[a learned potential, which relaxed it where DFT didn't] Ga₃BaGe₃Te₂ (Amm2): MLIP equilibrium volume V0 = 27.35 Å^3/atom, formation energy ΔEf predicted by a machine-learned interatomic potential (MLIP) for its own relaxed structure = -0.462 eV/atom, E_hull (ML potential only, no DFT relaxation) = 109 meV per atom
[r2SCAN meta-GGA] Heusler LiPd2Ga (Fm-3m): net spin moment = 0.00 Bohr magnetons per atom
[r2SCAN meta-GGA] Al₃CuLa (I4mm): atomic volume = 19.6 Å^3/atom
[DFT (PBEsol)] PtLi₂H₂ (I4/mmm): electron-phonon resistivity at 300 K = 6.0 uOhm cm
[DFT (PBEsol)] LaLiGeSe₄ (P2₁): mass density = 4.65 g/cm3
[r2SCAN meta-GGA] SrSiN₂ (P2₁/c): electron DOS mass = 0.46 m_e, lightest principal electron mass = 0.34 m_e, largest principal value of the conduction-band effective mass tensor = 0.59 m_e, splitting between the lowest and next conduction bands at the conduction band minimum = 0.69 eV, DOS effective mass md* for holes = 1.68 m_e, minimum eigenvalue of the hole effective-mass tensor = 0.81 m_e
[DFT (PBEsol)] Y₆B₇F₆ (Amm2), compare: mixture: PBEsol band gap = 0.00 eV
[r2SCAN meta-GGA] Na₂ZrO₆ (P31m): atomic volume = 13.5 Å^3/atom
[r2SCAN+rVV10] SnGaCaH (P3m1): atomic volume = 20.0 Å^3/atom; vs observed: volume = 20.68 Å³/atom (diffraction)
[r2SCAN+rVV10] Tl2CdTe2 (Cmc21) (remark: without LO-TO splitting): highest optical phonon frequency at Γ = 139 cm-1
[r2SCAN+rVV10] bismuth sulfide chloride (BiSCl) (P3m1): atomic volume = 28.1 Å^3/atom; vs observed: BiSCl (Pnma): volume = 25.79 Å³/atom (diffraction)
[HSE06 hybrid DFT] Al₃YC₃ (P6₃/mmc): computed band gap Eg = 0.60 eV